First-principles data

When boron antimonide (F-43m) (at the r2SCAN geometry) is calculated with HSE06, the calculated least direct gap is 3.47 eV.
In the lab, CdFe2O4 (alloy, Fd-3m) shows a smallest direct gap of 2.1 eV (film, 130 nm, optical absorption). When cadmium ferrite (CdFe2O4) (structure from r2SCAN with a Hubbard U correction) is calculated with HLE17, the calculated least direct gap is 1.68 eV.
In the lab, K3SmGa3B12S12I (P6322) shows a volume of 21.05 Å³/atom (293 K, diffraction). When K3SmGa3B12S12I (P6322) is calculated with LAK, the volume is 21 Å³/atom.
Measurements on CsAuI3 (I4/mmm) find a band gap of 1.06 eV (powder, optical absorption edge). We ran DD-r2SCANH on tetragonal CsAuI3 perovskite (I4/mmm) (on the r2SCAN+rVV10 structure) and found that its calculated least direct gap is 0.82 eV.
When lithium barium fluoride (Pm-3m) (at the r2SCAN geometry) is calculated with r2SCAN with independent particles and r2SCAN's gap, the electronic permittivity is 2.56.
We ran optB86b-vdW on sulvanite (Cu3VS4) and found that its calculated least direct gap is 1.38 eV.
Measurements on Ag5SbS4 (Cmc21) find a = 7.833, b = 12.458, c = 8.527 Å (diffraction, on the paper's own axes). We ran PBEsol on stephanite (Ag5SbS4) and found that its lattice constant a is 7.686 Å, its lattice constant b is 12.303 Å and its lattice constant c is 8.366 Å.
Experimentally, LaOs2 (P63/mmc) has a = 5.419, c = 9.083 Å (MgZn2 type (C14)). When hexagonal Laves phase LaOs2 is calculated with revPBE+D3, the lattice constant a is 5.324 Å and the lattice constant c is 9.134 Å.